Simulation summary

When CdS₂ (Pbca) is calculated with r2SCAN+rVV10, the shear elastic modulus is 25 GPa and the Young's modulus is 66 GPa.
When Ga₂In₄Sr₃As₆ (C2/m) is calculated with r2SCAN, the shear elastic modulus is 34 GPa and the Young's modulus is 84 GPa.
We ran HSEsol on NaGe₁₀MoTe₈Se₄ (P3m1) and found that its calculated electronic band gap is 0.47 eV.
We ran r2SCAN on NiMn₄Te₂ (I4/mcm) and found that its shear elastic modulus is 17 GPa and its Young's modulus is 46 GPa.
We ran r2SCAN+U on a neutral Ni vacancy defect in NiFe₂P₂O₈ (P2₁/c) and found that its change in total cell magnetization due to one vacancy is -2 μ_B.
We ran r2SCAN on Cr₄AlCuTe₈ (F4̄3m) (remark: the magnetic order is undecided) and found that its maximum on-site magnetic moment is 3.16 μ_B, its volume magnetization μ0M is 0.00 T and its magnetic energy difference ΔE = E_other − EFM (lowest-energy other order) is -1 meV per magnetic atom.
When Nb₉Cs₃Sb₇ (C2/m) is calculated with r2SCAN+rVV10, the total magnetic moment per atom is 0.00 μB per atom.
We ran HSE06 on chalcopyrite In₀.₅Al₀.₅As and found that its calculated electronic band gap is 1.58 eV.
We ran the RPA on formation and cohesion (on r2SCAN's orbitals) on GaNiGe (F4̄3m) and found that its RPA-calculated E_form is -0.25 eV per atom and its RPA cohesive energy is 3.87 eV per atom.
When Pd₃Cs₂Se₄ (Fmmm) is calculated with r2SCAN, the calculated density is 5.62 g/cc, the energy relative to competing phases is -84 meV per atom and the crystal binding energy relative to isolated atoms is 3.51 eV per atom.
When Ni43Au14Al2 (P-3) is calculated with r2SCAN (remark: the magnetic order is undecided), the total magnetic moment per atom is 0.52 μB per atom.
When AgNdCl₄ (P3) is calculated with r2SCAN+rVV10, the formation energy from the elements is -2.05 eV per atom.
When Ti₂B₂O₇ (C2/c) is calculated with HSE06, the calculated direct band gap is 4.09 eV.
We ran r2SCAN+rVV10 on NiSr₂BON (110) (P4/nmm) (NM calculation) and found that its E_vac − EF is 2.17 eV.
When Ir₁₆Ge₁₉B (P1) is calculated with r2SCAN, the total magnetic moment per atom is 0.00 μB per atom.
When Sn₂RaO₅ (001) (P1̄) is calculated with r2SCAN, the ionization potential (semilocal DFT) is 3.86 eV and the electron affinity (semilocal DFT) is 0.87 eV.
We ran r2SCAN on BeHgSe₂ (I4̄2d) and found that its calculated density is 6.82 g/cc, its energy relative to competing phases is 30 meV per atom and its crystal binding energy relative to isolated atoms is 2.90 eV per atom.
When RbHoO2 (R-3m) is calculated with the study of doping limits (r2SCAN, against HSE06's band edges), the p-type doping limit relative to the valence band maximum is 0.40 eV and the n-type doping limit below the conduction band minimum is 1.30 eV.
We ran RPBE against the same mixture relaxed again on CoFeAs (F4̄3m) (compare: mixture) and found that its RPBE formation energy with respect to the mixture of competing phases is 61 meV per atom.
We ran r2SCAN+rVV10 on IrF3 (Im-3) and found that its formation energy from the elements is -1.49 eV per atom. As measured, Ir2F6 (R-3c) has a formation enthalpy of -1013 kJ/mol, or -1.312 eV/atom (0 K).
When chromium tantalate (I4₁md) is calculated with MS2, the calculated electronic band gap is 1.91 eV. In experiments on CrTaO4 (alloy, P42/mnm), the band gap is 2.82 eV (UV-vis diffuse reflectance).
When AgS (Pbca) is calculated with the study of doping limits (r2SCAN+rVV10, against HSE06's band edges), the p-type doping limit relative to the valence band maximum is -0.37 eV.
We ran r2SCAN on AgCu₄Zr (F4̄3m) and found that its bulk modulus K is 152 GPa.
When AlZn₄Be₁₄Au₁₆Ir₁₀ (I4/m) is calculated with r2SCAN, the volume is 13.3 Å3/atom.